Computed values

When Au2InGaTe4 (I-4) (at 8 GPa) is calculated with HSE06, the computed band gap is 0.6 eV.

When orthorhombic Sc₂InGaN₄ (Cmmm) is calculated with r2SCAN, the E_form is -1.1 eV atom⁻¹.

We ran PBEsol on trigonal TaCo₂P₂ (P3̄m1) and found that its product of resistivity and electron mean free path in the ab plane is 13.40 10⁻¹⁶ Ω m², its ρλ product along [001] is 10.39 10⁻¹⁶ Ω m², its Voigt-Reuss-Hill Poisson ratio ν_VRH is 0.309, its polycrystalline longitudinal sound velocity is 6.250 km s⁻¹, its polycrystalline shear wave velocity is 3.283 km s⁻¹ and its Debye temperature from elastic constants is 467.0 K.

When ScNb2Mn3 (P4/mmm) (at 4 GPa) is calculated with LDA (remark: doubtful: the result may owe much to the strain of another method's geometry), the mean density of states in a window of roughly ±0.2 eV centred on E_F is 0.968 states/eV per atom, the spin polarization ratio near the Fermi energy is -60.78 % and the maximum spin magnetic moment on a single atom is 1.047 μB.

In the lab, unstrained Co (P63/mmc) shows a volume of 11.07 Å³/atom (diffraction). We ran EAM (force field) on hcp Co (P6₃/mmc) ([11̄00] axis strained uniaxially by -2%) and found that its cell volume per atom is 11 Å^3/atom.

When rhombohedral ZnZrF₆ (R3̄) is calculated with HSE06, the computed smallest direct gap is 8.664 eV.

When tetragonal WGe₂ (I4/mmm) is calculated with r2SCAN (remark: without LO-TO splitting), the highest Γ-point phonon frequency is 272 cm⁻¹.

We ran AM05 on orthorhombic Ti₂PdB₂ (Cmmm) and found that its computed band gap is 0.0 eV.